crystal	space group	case	functional	result	expt.
calcium bismuth zirconium sulfide (CaBi$_{2}$ZrS$_{6}$)	P2/c	-	r²SCAN	formation energy -1.21 eV atom⁻¹	-
vanadium tin antimonide (V$_{3}$SnSb$_{2}$)	P2$_{1}$/m	(11$\bar{2}$)-oriented surface	r²SCAN	surface energy γ 0.73 J m-2	-
lithium niobium telluride (Li$_{3}$NbTe$_{4}$)	P$\bar{4}$3m	(100)-oriented surface	r²SCAN	ionization potential (IP) 4.59 eV	-
C40 vanadium disilicide	-	-	r²SCAN	average volume per atom 12.5 Å³/atom	volume = 12.82 Å³/atom (diffraction)
Cd$_{2}$Ga$_{3}$P$_{3}$Se$_{2}$	P2$_{1}$	-	r2SCAN+rVV10	mass density 4.94 g/cm³; signed distance to the hull of all other phases (positive above) 56 meV/atom; cohesive energy 3.32 eV atom⁻¹	-
AgPt2O2	Imma	-	r²SCAN	computed band gap E$_{g}$ 0.00 eV	-
ZrAuIn	F-43m	-	HSE06	computed E$_{g}$ (direct) 0.88 eV	-
ZnSc$_{2}$S$_{4}$ thiospinel	-	-	r²SCAN	formation energy -1.85 eV atom⁻¹	-